Computed values

formula; symmetry; case; theory; remark; result; expt.
In5AlP4Bi2; No. 156; at the lattice parameters of In5AlP4Sb2; HSE06; doubtful: the k-points may have missed a band edge, or a crossing of bands; computed E_g 0.2 eV; -
B2 cadmium(II) oxide; -; at 12 gigapascals; M06-SX; doubtful; computed min. direct gap 1.699 eV; CdO (Fm-3m): smallest direct gap = 2.29 eV (polycrystal, optical, degenerate n-type, annealed at 1000 C, Burstein shifted, photocurrent spectroscopy)
TiWO5; No. 38; -; r²SCAN; -; longest Ti bond length in the first coordination shell 1.995 angstrom; -
CaAg2; No. 191; -; MS2; -; cell volume per atom 23 Å3/atom; CaAg2 (Imma): volume = 23.05 Å³/atom (diffraction)
Ca5N2SeS; Cm; -; r²SCAN; doubtful; directional harmonic mean hole mass ⟨1/m_h*⟩⁻¹ 1.732 mₑ; -
orthorhombic barium metasilicate; -; (001)-plane biaxial strain: +2.4%; r²SCAN; -; cell volume per atom 17 Å3/atom; -
Cu2AuSn; P4/mmm; -; PBEsol; doubtful; average v_F 10.64 10⁵ m/s; -
ScTiCu2Si2; No. 11; -; PBEsol; -; density of states within about 0.4 eV of the Fermi energy 0.526 states/eV per atom; -
Cd4SSe3; No. 65; -; revPBE0; -; computed E_g 1.2 eV; -
orthorhombic TiPd martensite; -; -; SOGGA; -; cell volume per atom 15 Å3/atom; TiPd (Pm-3m): volume = 16.08 Å³/atom (diffraction)
K5CuP2; No. 166; -; r²SCAN; doubtful; directional harmonic mean hole mass ⟨1/m_h*⟩⁻¹ 2.789 mₑ; -
CuAlSiTe4; No. 82; (001)-plane biaxial strain: -1%; M06-HF; -; computed E_g 6.2 eV; -